DFT results

1. La₅In₃Br (P6₃/mcm, no. 193): r2SCAN+rVV10 cell volume per atom 31.7 Å³ per atom [measured: volume 31.74 Å³/atom (293 K, diffraction)]